Simulation summary

- In2Ga3As5 (Imm2), -1.6% biaxial strain in the (001) plane: r2SCAN average volume per atom 24.5 Å³ per atom
- HfZrO4 (R-3m), on the lattice of HfTiO4: r2SCAN mean nearest-neighbor separation 2.118 Å, mean bond length between the Zr site and its 8 nearest neighbours 2.139 Å
- monoclinic PdRu3Ge4 (Pm): PET-OMat-S (machine-learned potential) (remark: without LO-TO splitting) maximum zone-center phonon frequency (no LO-TO splitting) 265 cm⁻¹
- hexagonal antiperovskite NaBa3N, -2% biaxial strain in the (10-10) plane: PET-OMat-S (machine-learned potential) average volume per atom 42.6 Å³ per atom
- monoclinic ZrTa2C3 (C2/m), +1.5% biaxial strain in the (001) plane: PBEsol average volume per atom 11.7 Å³ per atom
- B2 HgMn: SCAN magnetic moment 0.00 μ_B/atom
- rhombohedral SnSi7C8 (R3m): TPSS calculated VBM–CBM gap 0.24 eV
- Li4SrSe2I2 (P4/mmm), +2% uniaxial strain along [110]: HSEsol calculated lowest direct bandgap 3.005 eV
- fcc Co: PBE electronic DOS in a window of about ±0.2 eV centered on the Fermi energy 1.192 states/eV per atom, mean Fermi velocity ⟨vF⟩ 3.673 10⁵ m/s, near-EF spin polarization -74.48 %, Voigt–Reuss–Hill shear modulus 101.0 GPa, E_Hill 261.8 GPa, stiffness matrix element C11 291.8 GPa; vs measured: Young's modulus = 199.7 GPa (β (fcc), 298 K), C11 = 225 GPa (298 K); Co (P63/mmc): shear modulus = 80 GPa (298 K)
- trigonal GaAl2P2Sb (P3m1): PET-OMat-S (machine-learned potential) (remark: without LO-TO splitting) maximum zone-center phonon frequency (no LO-TO splitting) 413 cm⁻¹
- tetragonal KNaNiF4 (I4mm): PBEsol largest local magnetic moment (spin contribution) 1.510 μB
- tetragonal LaAgTa2O7 (I-4m2), -3% uniaxial strain along [110]: PBEsol (remark: doubtful) directional harmonic mean hole mass ⟨1/mh*⟩⁻¹ 6.079 mₑ
- hexagonal NiSe, -2% biaxial strain in the (11-20) plane: vdW-DF-cx electronic DOS in a window of about ±0.2 eV centered on the Fermi energy 0.681 states/eV per atom, elastic strain energy 6.243 meV/atom, ⟨σ∥⟩ (tension positive) -3.217 GPa
- InGaP2 (P3m1), -0.8% biaxial strain in the (0001) plane: GFN1-xTB (tight binding) (remark: without LO-TO splitting) maximum zone-center phonon frequency (no LO-TO splitting) 345 cm⁻¹; vs measured: unstrained InGaP2 (alloy, F-43m): highest zone-centre phonon = 372 cm⁻¹ (infrared transmission)
- tetragonal Hf3ZrO8 (P-4m2), +3% biaxial strain in the (100) plane, other dimensions held: PBEsol mean nearest-neighbor separation 2.067 Å, d_min(Hf–first shell) 2.055 Å, maximum distance from Hf to its first-shell neighbors 2.086 Å
- orthorhombic PbSnO2S (Amm2): SevenNet-l3i5 (machine-learned potential) (remark: without LO-TO splitting) maximum zone-center phonon frequency (no LO-TO splitting) 542 cm⁻¹